First-principles data

YPd$_5$Al$_4$ [P4/mmm] (-1.5% uniaxial strain along [100]) was studied in r2SCAN+SOC, where its density of states within about 0.2 eV of the Fermi energy equals 0.379 states/eV per atom.
Ti$_2$VSSe$_5$ [P3m1] (+3% shear strain between [11-20] and [1-100]) was studied in DFT (LDA), where its net magnetization equals 0.1 Bohr magnetons per atom.
V$_2$S$_3$O$_9$ [P1] was studied in PBE+U, where its maximum local spin moment equals 1.890 μB.
Within DFT-r2SCAN, Hf4Mn2Fe3Co3 [C2/m] (remark: doubtful: it includes the strain energy of another functional's geometry) is found to have an energy relative to the P$\bar{1}$ ordering of -0.359 meV atom⁻¹.
Within vdW-DF2, B20 CoGe is found to have a volume per atom of 14 Å^3/atom.
GaB$_2$NSb$_2$ [P3m1] was studied in DFT (LDA), where its density of states within about 0.2 eV of the Fermi energy equals 0.081 states/eV per atom.
Fr$_3$RbCu$_4$ [Pmmm] was studied in TASK, where its m$_h$* (harmonic average over directions) equals 0.189 m_e.
Mo$_6$SnPb [Pm$\bar{3}$] was studied in DFT-PBEsol, where its enthalpy of formation equals 0.2 eV/atom.
Within DFT-r2SCAN, ordered Hg$_{0.5}$Zn$_{0.5}$Te [P6$_3$mc] is found to have a volume per atom of 32 Å^3/atom.
CuPtPd$_4$Au$_2$ [I4/mmm] was studied in PBEsol+DMFT, where its calculated E$_{gap}$ equals 0.0 eV.
Cd$_4$GeSiO$_8$ [P2/m] (+0.8% biaxial strain in the (010) plane) was studied in DFT (LDA), where its m$_h$* (harmonic average over directions) equals 1.951 m_e.
When unstrained Na2H11PO8 (Pmn21) is measured, the volume is 9.40 Å³/atom (diffraction). Within rVV10, Na2H11PO8 [Pmn21] (+3% uniaxial strain along [100]) is found to have a volume per atom of 10 Å^3/atom.